DFT results

monoclinic silver antimony disulfide (Cc, monoclinic), no spin | r²SCAN | calculated minimum direct band gap 1.19 eV [measured: AgSbS2 (miargyrite, monoclinic, Cc): band gap = 1.72 eV (powder, diffuse reflectance spectroscopy)]
SrGaSiH (P3m1) | r²SCAN+rVV10 | bulk modulus K 58 GPa
Ba4HfO6 (R-3c), Mn on Hf's site | r²SCAN, against HSE06's band edges | donor ionization energy ΔED from the conduction band edge 3.80 eV | acceptor level above the VBM 2.76 eV
stetindite (cerium(IV) orthosilicate) | HSEsol | calculated electronic band gap 3.4 eV